DFT results

Cd8Se3Te5 (Pm), -1.2% uniaxial strain along [010] by DFT-PBE -> cell volume per atom 33.9 A^3/atom
RbSr3AsSe2 (P4/mmm), -2% biaxial strain in the (001) plane by PET-OMat-S (machine-learned potential) -> cell volume per atom 36.3 A^3/atom
Ge4SSe2Te (Pm, No. 6) by DFT (LDA) -> cell volume per atom 22.5 A^3/atom
SnPb3Ge4 (P-43m, No. 215) by MACE-MPA-0 (machine-learned potential) -> cell volume per atom 31.3 A^3/atom
Zr3C2 (P63/mmc, No. 194) by DFT (LDA) -> cell volume per atom 15.1 A^3/atom
D023 ZrAl3 (I4/mmm), +1% biaxial strain in the (001) plane by DFT-r2SCAN -> cell volume per atom 17.5 A^3/atom [measured: unstrained ZrAl3 (I4/mmm): volume 17.26 Å³/atom (diffraction)]
Ti4Ru5Ni (P4/mmm, No. 123), ε_biax = -0.5% in the (110) plane by PET-OMat-S (machine-learned potential) -> cell volume per atom 14.1 A^3/atom
GaScAl2O6 (R3), -2% biaxial strain in the (0001) plane by DFT-PBEsol -> cell volume per atom 9.2 A^3/atom